[HSE06] ordered W0.5Mo0.5Pt2 (#123): lowest zone-center optical phonon frequency (negative if imaginary) = 48.08 cm^-1
[HSE06] Al2GeS (#122): atomic volume = 22.0 A^3/atom
[r2SCAN] InGa2N2As (#156): lowest zone-center optical phonon frequency (negative if imaginary) = 60.65 cm^-1
[PBEsol] Rb2ScInI4Br2 (#2): heat of formation = -1.47 eV atom⁻¹
[r2SCAN] AgCuAl2 (#160) (remark: doubtful): average Fermi velocity = 7.900 10⁵ m/s
[MACE-MPA-0 (machine-learned potential)] L12 ZrIr3 (Pm-3m): lowest zone-center optical phonon frequency (negative if imaginary) = 99.81 cm^-1
[HSE06] KAuH2 (Immm): heat of formation = -0.11 eV atom⁻¹
[PET-OMat-S (machine-learned potential)] ZnO2 (zinc peroxide) (#205), +2% biaxial strain in the (001) plane: E_strain = 4.620 meV atom⁻¹, mean biaxial stress (tension positive) = 3.496 GPa
[MACE-MPA-0 (machine-learned potential)] ordered CuS0.8Te0.2 (#160): B0 = 68 GPa
[HSE06] Cd2Zn2Se3Te (#6): atomic volume = 27.5 A^3/atom
[HSE06] CaRhP (P63/mmc), on the lattice of CaAuP: density of states within about 0.2 eV of the Fermi energy = 0.485 states/eV per atom, maximum spin magnetic moment on a single atom = 0.000 μ_B
[PBEsol] Li2GaBSe4 (I-4): atomic volume = 20.3 A^3/atom
[HSE06] RuIr2 (#63), on the lattice of RuCu2: density of states within about 0.4 eV of the Fermi energy = 0.686 states/eV per atom
[PBEsol] KB2NbO6 (R-3): C33 = 39.38 GPa, C44 = 12.50 GPa, Hill-averaged Poisson ratio = 0.240
[GFN1-xTB (tight binding)] Nb3MoS8 (#160), +1.5% biaxial strain in the (0001) plane: density of states within about 0.4 eV of the Fermi energy = 0.808 states/eV per atom, E_strain = 3.733 meV atom⁻¹, mean biaxial stress (tension positive) = 2.325 GPa
[PET-OMat-S+D3(BJ) (machine-learned potential)] NaLi2AcP2 (#164): heat of formation = -0.97 eV atom⁻¹
[r2SCAN-L] NbRh2Cu (#225): density of states within about 0.2 eV of the Fermi energy = 0.298 states/eV per atom, average Fermi velocity = 4.362 10⁵ m/s
[r2SCAN] ordered In2.5Ga0.5S4 (#82), +2% uniaxial strain along [110], other dimensions held (remark: without LO-TO splitting): highest phonon wavenumber at q = 0 (without LO–TO splitting) = 321 cm^-1
[rev-vdW-DF2] beta1-Cu3Al (#225): lowest zone-center optical phonon frequency (negative if imaginary) = 155.8 cm^-1
[HSE06+D3(BJ)] BiRhI6 (#5), -2.25% uniaxial strain along [100], other dimensions held: lowest zone-center optical phonon frequency (negative if imaginary) = 23.12 cm^-1
[r2SCAN] Zn2GeO4 (zinc germanate) (#36): maximum zone-centre phonon frequency ω_max of the modelled cell = 697.3 cm^-1
[HSE06] Sc2Te2Se (Cc), +1.5% shear strain between [010] and [001]: mean nearest-neighbour (NN) spacing = 2.774 Å, shortest Sc nearest-neighbour distance = 2.700 Å, maximum first-shell bond length around scandium = 3.064 Å
[PBEsol] gamma-nickel(II) orthosilicate (remark: without LO-TO splitting): highest phonon wavenumber at q = 0 (without LO–TO splitting) = 793 cm^-1; vs lab value: highest zone-centre phonon 849 cm⁻¹ (spinel, Raman)
[PBEsol] AgCuAl2S4 (I-42m) (remark: doubtful: two programs disagree under PBEsol): average lattice thermal conductivity at 300 K = 3.566 W m⁻¹ K⁻¹, lattice thermal conductivity κ⊥ (normal to c) at 300 K = 4.281 W m⁻¹ K⁻¹, phonon thermal conductivity along the c-axis at 300 K = 2.136 W m⁻¹ K⁻¹, mean phonon thermal conductivity κph at 300 K, excluding phonon-isotope scattering = 3.581 W m⁻¹ K⁻¹